First-principles data

Within optB88-vdW, In3GaTeSe3 in P3m1, no. 156 is found to have a volume of 31.0 Å³/atom.
Within DFT (r2SCAN), RbAgCrF6 in Imma is found to have a largest spin moment on one atom of 2.710 μB.
Within GW (G₀W₀@PBE), stishovite (SiO2) in P42/mnm (+3% uniaxial strain along [100], other dimensions held) is found to have a computed band gap of 7.46 eV. In experiments on unstrained SiO2 (P42/mnm), the optical gap is 8.75 eV (single crystal, 290 K, optical absorption threshold).
RbYCr2O6 in P4/mmm was studied in RPBE, where its net magnetic moment equals 0.40 μB/atom.
Zr2AgCuSi4 in P-4m2, no. 115 was studied in PET-OMat-S (machine-learned potential), where its shear modulus (Hill average) equals 73.66 GPa, its Young's modulus (Hill average) equals 184.4 GPa, its elastic constant C11 equals 209.5 GPa, its elastic constant C12 equals 114.8 GPa, its elastic constant C13 equals 76.48 GPa and its elastic constant C33 equals 173.9 GPa.
Within CHGNet 0.3.0 (machine-learned potential), PdTe2 (palladium ditelluride) in P-3m1, no. 164 (+1.2% biaxial strain in the (0001) plane) is found to have an energy relative to the unstrained cell of 0.367 meV/atom and a mean in-plane stress, positive in tension of 0.252 GPa.
Within optB88-vdW, TaNiGeSi in Pm, no. 6 (remark: doubtful: it includes the strain energy of another functional's geometry) is found to have a formation energy of -0.18 eV/atom.
orthorhombic lanthanum dititanate in Cmc21, no. 36 was studied in PBE+U (remark: doubtful), where its hole mass (harmonic mean over directions) equals 3.964 m_e.